| formula | space group | experiment | method | remark | result |
|---|---|---|---|---|---|
| Sr2Ni(SeO3)3 | P-1 | - | HSE06 | - | high-frequency relative permittivity 3.14; refractive index n 1.77; double refraction 0.034; normal-incidence reflectance below the band gap 0.078; electronic polarizability α$_{e}$ 22.4 Å³ per formula unit |
| (NH4)2NaCrF6 | Fm-3m | - | r²SCAN+U and HSE06 | has imaginary modes | high-frequency relative permittivity 2.12; refractive index n 1.46; double refraction 0.000; normal-incidence reflectance below the band gap 0.034; electronic polarizability α$_{e}$ 9.87 Å³ per formula unit; highest polar LO phonon frequency 3520 cm⁻¹ |
| tetragonal GaN | P4$_{2}$/mnm, #136 | GaN (hexagonal, P63mc): electronic permittivity = 5.35 (298 K), refractive index = 2.33 (at 1240 nm, at 1 eV) | HSE06 | - | high-frequency relative permittivity 4.96; refractive index n 2.23; double refraction 0.003; normal-incidence reflectance below the band gap 0.145; electronic polarizability α$_{e}$ 3.23 Å³ per formula unit |
| tavorite LiFe(SO4)F | P-1 | - | r²SCAN+U and HSE06 | - | high-frequency relative permittivity 2.51; ε$_{ionic}$ 4.27; refractive index n 1.58; double refraction 0.032; normal-incidence reflectance below the band gap 0.051; electronic polarizability α$_{e}$ 7.29 Å³ per formula unit |
| Ca2MgAs2 | Cmc21 | - | r²SCAN and r²SCAN+rVV10 | - | high-frequency relative permittivity 7.78; ε$_{ionic}$ 7.01; refractive index n 2.79; double refraction 0.019; normal-incidence reflectance below the band gap 0.223; electronic polarizability α$_{e}$ 20.7 Å³ per formula unit |
| L-Mg$_{2}$NF | - | - | HSE06 | - | high-frequency relative permittivity 3.34; refractive index n 1.83; double refraction 0.050; normal-incidence reflectance below the band gap 0.086; electronic polarizability α$_{e}$ 4.58 Å³ per formula unit |
| cubic PtCa$_{8}$N$_{4}$ | F-43m, #216 | - | r2SCAN | - | high-frequency relative permittivity 12.2; ε$_{ionic}$ 7.06; refractive index n 3.49; double refraction 0.000; normal-incidence reflectance below the band gap 0.307; electronic polarizability α$_{e}$ 55.2 Å³ per formula unit |
| K5Na(S2O6)2Cl2 | P4/mnc | - | r2SCAN | has imaginary modes | high-frequency relative permittivity 2.34; refractive index n 1.53; double refraction 0.017; normal-incidence reflectance below the band gap 0.044; electronic polarizability α$_{e}$ 30.8 Å³ per formula unit; highest polar LO phonon frequency 1272 cm⁻¹ |
| orthorhombic NiMnO$_{3}$H | Cmc2$_{1}$, #36 | - | r²SCAN+U and HSE06 | - | high-frequency relative permittivity 4.39; ε$_{ionic}$ 4.60; refractive index n 2.09; double refraction 0.271; normal-incidence reflectance below the band gap 0.125; electronic polarizability α$_{e}$ 7.01 Å³ per formula unit |
| rhombohedral LaSb$_{5}$O$_{12}$ | R-3m, #166 | - | r2SCAN | - | high-frequency relative permittivity 4.09; ε$_{ionic}$ 8.03; refractive index n 2.02; double refraction 0.029; normal-incidence reflectance below the band gap 0.114; electronic polarizability α$_{e}$ 30.9 Å³ per formula unit |
| RhAsSe | P213 | - | r2SCAN | - | high-frequency relative permittivity 18.7; ε$_{ionic}$ 3.76; refractive index n 4.33; double refraction 0.000; normal-incidence reflectance below the band gap 0.390; electronic polarizability α$_{e}$ 10.9 Å³ per formula unit |
| Mn3PS8 | R-3m | - | HSE06 | - | high-frequency relative permittivity 15.2; refractive index n 3.90; double refraction 1.887; normal-incidence reflectance below the band gap 0.350; electronic polarizability α$_{e}$ 43.4 Å³ per formula unit |
| orthorhombic TiCaO$_{3}$ | Imma, #74 | TiCaO3 (Pnma): electronic permittivity = 6 (from n squared); TiCaO3 (perovskite, Pnma): refractive index = 2.3, size of the birefringence = 0.017 (at 589 nm) | HSE06 | - | high-frequency relative permittivity 5.04; refractive index n 2.24; double refraction 0.012; normal-incidence reflectance below the band gap 0.147; electronic polarizability α$_{e}$ 7.66 Å³ per formula unit |
| triclinic FeMg$_{2}$TeO$_{6}$ | P1, #1 | - | r²SCAN+U and HSE06 | - | high-frequency relative permittivity 3.60; ε$_{ionic}$ 6.79; refractive index n 1.90; double refraction 0.028; normal-incidence reflectance below the band gap 0.096; electronic polarizability α$_{e}$ 12.0 Å³ per formula unit |
| orthorhombic Ga$_{3}$YCaO$_{7}$ | Cmm2, #35 | - | HSE06 | - | high-frequency relative permittivity 3.25; refractive index n 1.80; double refraction 0.031; normal-incidence reflectance below the band gap 0.082; electronic polarizability α$_{e}$ 16.2 Å³ per formula unit |
| monoclinic FeBiO$_{3}$ | Pm, #6 | FeBiO3 (R3c): refractive index = 2.91 (at 1550 nm, 298 K, polycrystalline film, spectroscopic ellipsometry); FeBiO3 (R3c): size of the birefringence = 0.34 (at 550 nm, optically negative, 297 K, retardation measured on an oblique cut) | HSE06 | - | high-frequency relative permittivity 5.62; refractive index n 2.37; double refraction 0.186; normal-incidence reflectance below the band gap 0.165; electronic polarizability α$_{e}$ 9.81 Å³ per formula unit |
| hilgardite-1A (Ca2B5O9Cl·H2O) | P1 | refractive index = 1.636 (hilgardite, triclinic, single crystal, at 589 nm) | r2SCAN | - | high-frequency relative permittivity 2.74; ε$_{ionic}$ 5.54; refractive index n 1.66; double refraction 0.048; normal-incidence reflectance below the band gap 0.061; electronic polarizability α$_{e}$ 18.0 Å³ per formula unit |
| RhPS4 | P-1 | - | r²SCAN and r²SCAN+rVV10 | - | high-frequency relative permittivity 7.06; ε$_{ionic}$ 1.45; refractive index n 2.66; double refraction 1.127; normal-incidence reflectance below the band gap 0.205; electronic polarizability α$_{e}$ 20.6 Å³ per formula unit |
| monoclinic Ca$_{5}$SrTe$_{6}$ | C2/m, #12 | - | HSE06 | - | high-frequency relative permittivity 5.72; refractive index n 2.39; double refraction 0.001; normal-incidence reflectance below the band gap 0.168; electronic polarizability α$_{e}$ 57.5 Å³ per formula unit |
| TlCu(CO3)(OH) | P63/m | - | HSE06 | - | high-frequency relative permittivity 3.47; refractive index n 1.86; double refraction 0.101; normal-incidence reflectance below the band gap 0.091; electronic polarizability α$_{e}$ 11.0 Å³ per formula unit |
| monoclinic ReSr$_{2}$LiN$_{4}$ | P2$_{1}$/m, #11 | - | r2SCAN | - | high-frequency relative permittivity 4.87; ε$_{ionic}$ 8.27; refractive index n 2.21; double refraction 0.020; normal-incidence reflectance below the band gap 0.142; electronic polarizability α$_{e}$ 16.0 Å³ per formula unit |
| BaCa2Se3 | P-3m1 | - | r²SCAN and r²SCAN+rVV10 | - | high-frequency relative permittivity 5.10; ε$_{ionic}$ 6.39; refractive index n 2.26; double refraction 0.019; normal-incidence reflectance below the band gap 0.149; electronic polarizability α$_{e}$ 24.0 Å³ per formula unit |
| K2NiF4-type MnK$_{2}$F$_{4}$ | - | size of the birefringence = 0.0042 (at 632.8 nm, 300 K) | HSE06 | - | high-frequency relative permittivity 2.02; refractive index n 1.42; double refraction 0.007; normal-incidence reflectance below the band gap 0.030; electronic polarizability α$_{e}$ 6.97 Å³ per formula unit |
| hexagonal BaAlBO$_{3}$F$_{2}$ | P-62c, #190 | - | HSE06 | - | high-frequency relative permittivity 2.60; refractive index n 1.61; double refraction 0.038; normal-incidence reflectance below the band gap 0.055; electronic polarizability α$_{e}$ 8.06 Å³ per formula unit |